* LiAgIn2Se4 (I-4): GLLB-SC theoretical smallest direct gap 1.938 eV
* MgHg4S5 (P3m1), P3m1 order with 20% unlike pairs: SOGGA11-X theoretical band gap 2.56 eV
* Ag2CaBr4 (C2/m): DFT (r2SCAN) energy of formation -1.33 eV/atom
* Ni5Cu (P-6m2), (0001) in-plane biaxial strain of -0.75%: DFT (PBEsol) volume 10.4 Å³/atom
* Au5Cd (P-62m), on the lattice of Au5Zn: DFT (PBEsol) density of states within about 0.2 eV of the Fermi level 0.273 states/eV per atom
* Ba3Sr3Ir3Al2Ga (Cm), -1.6% uniaxial deformation along [010]: MACE-MPA-0 (machine-learned potential) energy relative to the unstrained cell 0.908 meV/atom, uniaxial stress, positive in tension -0.509 GPa
* BaLa2Fe (R-3m): PET-OMat-S (machine-learned potential) shear modulus (Hill average) 7.33 GPa, Young's modulus (Hill average) 19.43 GPa, elastic constant C11 39.45 GPa, elastic constant C12 12.89 GPa, elastic constant C13 9.65 GPa, elastic constant C33 26.77 GPa
* UH2O4 (Cmce), (100)-plane biaxial strain: +3%, cell clamped out of plane: DFT (r2SCAN) energy relative to the unstrained cell 6.067 meV/atom, mean in-plane stress, positive in tension 2.656 GPa
* KSnAs (P63mc), lattice fixed to that of KSnSb: HSE06@PBE theoretical band gap 0.43 eV; vs expt.: unstrained KSnAs (P63mc): band gap = 0.65 eV (powder, diffuse reflectance)
* thortveitite-type Sc2Ge2O7 (C2/m), at a pressure of 3 GPa: r²SCAN50 theoretical smallest direct gap 9.963 eV, median energy of the optical transitions 14.77 eV
* In2AlAs3 (Cmcm), lattice fixed to that of In2AlSb3: DFT (PBEsol) reflectance at 589 nm 61.08 %, refractive index at 589 nm 3.811, extinction coefficient at 589 nm 4.003, refractive index at 193 nm 0.874, extinction coefficient at 193 nm 2.174
* Si (Ia-3), +1.5% uniaxial strain along [110]: hybrid DFT (HSE06) volume 18.3 Å³/atom; vs expt.: unstrained Si (Ia-3): volume = 18.26 Å³/atom (diffraction)